DFT results

We ran r²SCAN on CuBe2F6 [C2/m] (remark: the magnetic order is undecided) and found that its magnetization M is 0.11 μB/atom.
We ran HSEsol on Cs2TiTeSe2 [Cmcm] and found that its magnetization M is 0.00 μB/atom.
When aragonite (calcium carbonate) is calculated with GGA-PBE, the formation energy is -2.25 eV atom⁻¹. As measured, CaCO3 (Pnma) has a formation enthalpy of -1207 kJ/mol (BaCO3 type, 298 K).
When NaAu2P3 [C2/c] is calculated with r2SCAN+rVV10, the bulk modulus B is 64 GPa.
We ran r²SCAN on MnIr [I41/amd] and found that its formation energy is -0.37 eV atom⁻¹.
When CsYCd3Te5 [R3m] is calculated with HSE, the calculated E_g^dir is 1.93 eV.
We ran GGA-PBEsol on CrB-type ZrAl [Cmcm] and found that its formation energy is -0.47 eV atom⁻¹. Measurements on ZrAl (Cmcm) find a formation enthalpy of -106 kJ/mol (Knudsen effusion).
When orthorhombic lithium indium diselenide is calculated with GGA-PBE, the magnetization M is 0.00 μB/atom.
When Gd2S3-type scandium oxide is calculated with GGA-PBE, the V/N is 10.6 Å^3/atom. Measurements on Sc2O3 (Ia-3) find a volume of 11.96 Å³/atom (diffraction).
We ran GGA-PBEsol on ThIn [I41/amd] and found that its formation energy is -0.24 eV atom⁻¹.
We ran GGA-PBE on YPdPb [F-43m] and found that its ρ is 8.72 g/cm3, its crystal binding energy relative to isolated atoms is 4.30 eV atom⁻¹ and its density of states at the Fermi level is 1.13 per eV per atom.
When NaW2N3 [R3m] is calculated with r²SCAN, the V/N is 10.6 Å^3/atom.
We ran r²SCAN on CaEu4F10 [Immm] (remark: the magnetic order is undecided) and found that its maximum local magnetic moment is 6.77 Bohr magnetons, its volume magnetization μ_0M is 1.38 T and its energy by which FM order is favored over the best competing order is 0.0 meV per magnetic atom.
We ran r2SCAN+D4 on W3Te2S4 [Cm] and found that its V/N is 20.8 Å^3/atom.
We ran r2SCAN+U on Sr3Mn4O9 [P-6m2] and found that its ρ is 5.22 g/cm3 and its ΔE vs. competing phases is 99 meV/atom.
When K2VO2(AsO4) [C2] is calculated with r²SCAN, the shear modulus is 13 GPa and the Young's modulus is 36 GPa.
When LiTa3OsB5 [P-1] is calculated with GGA-PBE, the V/N is 10.7 Å^3/atom.
We ran r²SCAN on Yb2Al3Si3 [Amm2] and found that its V/N is 18.8 Å^3/atom.
When LaMn2N2 [I4/mmm] is calculated with r²SCAN, the ρ is 7.01 g/cm3, the crystal binding energy relative to isolated atoms is 4.66 eV atom⁻¹ and the density of states at the Fermi level is 0.458 per eV per atom.
When Rb2NaFeF6 [Fm-3m] is calculated with HSE, the decrease in HSE06 E_g on switching to the FM configuration is 0.00 eV and the HSE06 electronic gap with all magnetic moments aligned parallel is 5.30 eV.
We ran PBEsol+DMFT at 1200 K on Al3CrO6 [R3] (double counting: following, kelvin: 1200) and found that its smaller of the magnetic-ion shares of the valence and conduction band edge states in DMFT, taken as 0 when no gap exists or a wide band sets it is 80 %.
When RbCoF4 [P4/mbm] is calculated with r2SCAN+U, the calculated energy band gap is 2.55 eV.
When Pb2SnBr6 [R-3m] is calculated with vdW-DF-cx, the ρ is 5.38 g/cm3 and the ΔE vs. competing phases is 33 meV/atom.
We ran HSE on RbCdIn2P3 [P4_2/mmc] and found that its calculated E_g^dir is 0.82 eV.
We ran r2SCAN+U on Ca5Fe3O8 [F222] (remark: the magnetic order is undecided) and found that its maximum local magnetic moment is 3.43 Bohr magnetons, its volume magnetization μ_0M is 0.23 T and its energy by which FM order is favored over the best competing order is -7 meV per magnetic atom.
We ran r2SCAN+rVV10 on FeWCl6 [Cc] and found that its formation energy is -1.12 eV atom⁻¹.
We ran HSE on Lu2WO6 [P2/c] and found that its calculated E_g^dir is 4.81 eV, its ρ is 9.70 g/cm3 and its ΔE vs. competing phases is -13 meV/atom.
When lanthanum iron borate [R32] is calculated with GGA-PBE, the ρ is 4.25 g/cm3, the ΔE vs. competing phases is 67 meV/atom and the crystal binding energy relative to isolated atoms is 6.17 eV atom⁻¹.
We ran GGA-PBE on BiRhS [P213] and found that its magnetization M is 0.00 μB/atom.
We ran GGA-PBE on Y2Mg5Pt5Sn3 [P3m1] and found that its V/N is 21.8 Å^3/atom.
When FrIF [R-3m] is calculated with r2SCAN+rVV10, the calculated E_g^dir is 2.56 eV.
We ran r²SCAN on Li8Sm3Hg5 [C2] (remark: 4f moments left out) and found that its magnetization M is 0.00 μB/atom.